DFT results

Q: What does PBEsol give for orthorhombic YTiO3?
A: The magnetic moment per atom is 0.20 μB per atom.
Experimentally, YTiO3 (Pnma) has a saturation moment per atom of 0.16 μB (orthorhombic GdFeO3-type perovskite, single crystal, magnetometry).

Task: estimate the HSE06 result for a two-dimensional structure of Mn1 P2 S6 Sn1.
Answer: magnetic moment per atom 0.50 μB per atom

Q: What does PBEsol give for the (110) surface plane of bcc iron (7.9 Å film)?
A: The magnetic moment per atom is 2.32 μB per atom.

Task: estimate the rev-vdW-DF2 result for the (001) surface plane of manganese arsenide (Pnma, No. 62) (6.0 Å film).
Answer: magnetic moment per atom 1.16 μB per atom

Q: What does LDA give for a (100) film of PaSb2 (about 9 Å thick, with Pb for the outermost Sb) (remark: doubtful)?
A: The magnetic moment per atom is 0.00 μB per atom.

Q: What does PBE give for a (0001) film of Co (about 12 Å thick, with Ir for the outermost Co)?
A: The magnetic moment per atom is 1.17 μB per atom.

Q: What does PBE give for FeCoMnNi (P4mm)?
A: The magnetic moment per atom is 2.17 μB per atom.
Measurements on FeCoMnNi (fcc, Fm-3m) find a saturation moment per atom of 0.19 μB (as-cast, not at 0 K).

Task: estimate the PW91 result for a sheet of VSnS4 (C2/m) (2 layers).
Answer: magnetic moment per atom 0.11 μB per atom

Q: What does PW91 give for vanadium dioxide(B) (C2/m, No. 12)?
A: The magnetic moment per atom is 0.33 μB per atom.

Task: estimate the PBEsol result for Fe4 Ni1 (C2/m, No. 12).
Answer: magnetic moment per atom 2.06 μB per atom
In experiments on Fe0.8Ni0.2 (alloy), the saturation moment per atom is 2.22 μB.

Task: estimate the PBE result for the (100) surface of TiVO4 (I-4m2) (7.5 Å film).
Answer: magnetic moment per atom 0.14 μB per atom

Task: estimate the PBE result for the (100) surface plane of perovskite calcium manganite (Pnma, No. 62) (5.4 Å film) (remark: not the ground state).
Answer: magnetic moment per atom 0.60 μB per atom